Crystal  Symmetry  System  Functional  Result  lab value
InGaS₂  -  freestanding sheet  DFT-PBEsol  unit-cell parameter a 3.692 Å; average distance from each atom to its closest neighbor 2.426 Å; geometric thickness (center to center of the outermost atoms) 4.919 Å; d_min(S–first shell) 2.370 Å; maximum distance from S to its first-shell neighbors 2.482 Å  -
In₄NPAs₂  Pm  -1.2% uniaxial strain along [010]  DFT-PBE  unit-cell parameter a 6.762 Å; unit-cell parameter b 4.066 Å; length of lattice vector c 7.204 Å; density ρ 5.483 g/cc; average distance from each atom to its closest neighbor 2.412 Å; d_min(In–first shell) 2.210 Å  -
β-Ge₃N₄  -  -  DFT (LDA)  unit-cell parameter a 8.001 Å; length of lattice vector c 3.064 Å; density ρ 5.356 g/cc; average distance from each atom to its closest neighbor 1.825 Å  a = 8.038, c = 3.074 Å (powder); Ge3N4 (phase not stated): density 5.25 g/cm³ (300 K)
TaNb₃Co₈  R3m  +1% biaxial strain in the (0001) plane  DFT-PBE  unit-cell parameter a 4.799 Å; length of lattice vector c 23.12 Å; density ρ 10.06 g/cc; average distance from each atom to its closest neighbor 2.500 Å; d_min(Ta–first shell) 2.781 Å; maximum distance from Ta to its first-shell neighbors 2.954 Å  -